DFT results

With PBE+D3(BJ), we obtain for NbWO<sub>4</sub> (P-6m2) a volume of 12 Å³ per atom. Calculations on ordered Si<sub>0.5</sub>Ge<sub>0.5</sub> (Cm) (-0.8% (010) biaxial strain) with Tersoff (force field) yield a volume of 21 Å³ per atom. Calculations on Na4AgInH8 (Cmmm) with PBE yield a volume of 15 Å³ per atom. With PBEsol+D3(BJ), we obtain for ordered Mg<sub>0.5</sub>Zn<sub>0.5</sub>Br<sub>2</sub> (Cmmm) a volume of 25 Å³ per atom. Calculations on GeHf<sub>5</sub>N<sub>8</sub> (Pm) with PET-OMAD-S+D3(BJ) (machine-learned potential) yield a volume of 15 Å³ per atom. With PBE, we obtain for CuFeP (P-62m) (6 GPa) a volume of 12 Å³ per atom. Calculations on PbSnSSe (R3m) (2 GPa) with PET-OMAD-S (machine-learned potential) yield a volume of 25 Å³ per atom. Calculations on half-Heusler HfPdSn (F-43m) with PET-OMat-S (machine-learned potential) yield a volume of 21 Å³ per atom. As measured, HfPdSn (F-43m) has a volume of 20.83 Å³/atom (diffraction). With r²SCAN+rVV10, we obtain for Mg3Zn2O5 (R-3m) (at 4 GPa) a volume of 9 Å³ per atom. With r2SCAN, we obtain for LaZn (Pm-3m) a volume of 26 Å³ per atom. Experiment gives it a volume of 26.37 Å³/atom (diffraction). With rVV10, we obtain for Pb<sub>2</sub>CoMgO<sub>4</sub> (P4/mmm) a volume of 15 Å³ per atom. With PBE, we obtain for YBi<sub>2</sub> (Cmce) a volume of 31 Å³ per atom. With r2SCAN, we obtain for sodium tetrafluoroscandate (P-6) (+1% (11-20) biaxial strain) a volume of 11 Å³ per atom. In experiments on unstrained NaScF4 (P31), the volume is 12.50 Å³/atom (293 K, diffraction). With PBE+D3(BJ), we obtain for TaSnSe<sub>4</sub> (P-3m1) a volume of 23 Å³ per atom. Calculations on ordered Ge<sub>0.5</sub>Si<sub>0.5</sub>O<sub>2</sub> (P2<sub>1</sub>) (6 GPa) with rigid-ion Morse (force field) yield a volume of 12 Å³ per atom. With PBEsol, we obtain for ordered AlP<sub>0.375</sub>As<sub>0.625</sub> (Pm) (uniaxially strained by -1.2% along [001]) a volume of 22 Å³ per atom. Calculations on Hf2SnO6 (P-3m1) with PBEsol yield a volume of 11 Å³ per atom. Calculations on valentinite (antimony sesquioxide) (+4.5% (001) biaxial strain) with MACE-MPA-0 (machine-learned potential) yield a volume of 21 Å³ per atom. As measured, unstrained Sb2O3 (Pccn) has a volume of 16.56 Å³/atom (diffraction). With PBE, we obtain for TaSiC2 (P63mc) a volume of 12 Å³ per atom. Calculations on BAlSb<sub>2</sub> (R3m) with PET-OMat-S (machine-learned potential) yield a volume of 24 Å³ per atom. With SevenNet-l3i5 (machine-learned potential), we obtain for Pb<sub>2</sub>ZrRuO<sub>6</sub> (P4mm) (7.5 GPa) a volume of 13 Å³ per atom. Calculations on ordered Ge<sub>0.8125</sub>Si<sub>0.1875</sub> (Cm) with GFN1-xTB (tight binding) yield a volume of 24 Å³ per atom. With PET-OMAD-S (machine-learned potential), we obtain for ordered Hf<sub>0.5</sub>Ti<sub>0.5</sub>Si (Pmc2<sub>1</sub>) (+1% (001) biaxial strain) a volume of 16 Å³ per atom. Calculations on MoAs (P63/mmc) with PBE yield a volume of 16 Å³ per atom. With r2SCAN, we obtain for KAg<sub>2</sub>BN<sub>2</sub> (I4/mmm) a volume of 15 Å³ per atom. With PBEsol, we obtain for ordered Zr<sub>0.5</sub>Ti<sub>0.5</sub>Ge (Pmma) (-1% (001) biaxial strain) a volume of 17 Å³ per atom. With PBE+D3(BJ), we obtain for hexagonal Na3Sb (P63/mmc) (-1.5% biaxial strain in the (0001) plane) a volume of 27 Å³ per atom. As measured, unstrained Na3Sb (P63/mmc) has a volume of 29.48 Å³/atom (diffraction). Calculations on Li<sub>2</sub>Pt (P6/mmm) with PBEsol yield a volume of 13 Å³ per atom. In the lab, it shows a volume of 13.52 Å³/atom (diffraction). Calculations on Mg<sub>4</sub>LaNi (P-62m) with PBE yield a volume of 23 Å³ per atom. Calculations on AgMnGe<sub>2</sub>O<sub>6</sub> (P2) with PBE+U yield a volume of 16 Å³ per atom. With vdW-DF-cx, we obtain for chromium thiobromide (Pmmn) a volume of 21 Å³ per atom. Calculations on Au<sub>2</sub>NaClBr<sub>2</sub> (P3m1) with r2SCAN yield a volume of 24 Å³ per atom.